Computed values

hollandite-type MnO₂
functional: r²SCAN+U
volume: 11 Å³ per atom
experiment: volume = 11.43 Å³/atom (diffraction)

NiPt5Sb (P4/mmm)
functional: r2SCAN meta-GGA
volume: 16 Å³ per atom

YCoCH (P4₂/mmc, No. 131)
functional: r2SCAN meta-GGA
volume: 11 Å³ per atom

Zr₂Fe₂In (Cmmm, No. 65)
functional: r2SCAN meta-GGA
volume: 18 Å³ per atom

K₄(CN)₂S (Pbam, No. 55)
functional: r2SCAN meta-GGA
volume: 27 Å³ per atom

Y₂Cu₃As₄ (P2₁/m, No. 11)
functional: r²SCAN+rVV10
volume: 18 Å³ per atom

NiFe₃O₅F (P2₁, No. 4)
functional: r²SCAN+U
volume: 10 Å³ per atom

AlGe₃MoN₅ (P1̄, No. 2)
functional: r2SCAN meta-GGA
volume: 15 Å³ per atom

NiCoIr₂O₆ (Pmn2₁, No. 31)
functional: r²SCAN+U
volume: 10 Å³ per atom

CuInSnSiN₄ (P2₁/c, No. 14)
functional: r²SCAN+rVV10
volume: 12 Å³ per atom

Be₉Al₂SiC₇ (R3m, No. 160)
functional: r²SCAN+rVV10
volume: 8 Å³ per atom

Bi₂CuInO₆ (C2/m, No. 12)
functional: r²SCAN+rVV10
volume: 13 Å³ per atom